Crystal; Symmetry; System; Theory; Remark; Atomic volume [Å^3/atom]; lab value
WMoS4; Cm; -; rev-vdW-DF2; -; 17.9; -
C7H7ClO4; P-1; -; PET-MAD-S 1.6+D3(BJ) (machine-learned potential); -; 10.0; volume = 10.36 Å³/atom (120 K, diffraction)
rock-salt SnTe; Fm-3m; -; AM05; -; 31.7; volume = 31.45 Å³/atom (diffraction)
MgZnMo2O8; P2; -; PET-OMat-S (machine-learned potential); -; 11.3; -
FeCu2Al4; R-3m; R-3m ordering, 50% unlike pairs; DFT-r2SCAN; -; 13.5; -
Sc3Sb2Te; C2/m; Immm order; MACE-MPA-0 (machine-learned potential); -; 25.7; -
Ca2Sr2SiGe; P-4m2; -; DFT-HSE06; -; 34.1; -
TaCo; Pm-3m; -; DFT-PBEsol; not the ground state; 14.0; -
Ru2CuAl6; C2/m; under 10 GPa pressure; DFT-PBEsol; -; 13.1; -
Hg4S2SeTe; P-4m2; -; DFT-r2SCAN; -; 29.3; -
Ag2Li2TiS4; I-42m; +1% [001] uniaxial strain; DFT-r2SCAN; -; 21.1; -
Fe3Ni; P2/m; -; rev-vdW-DF2; -; 11.3; -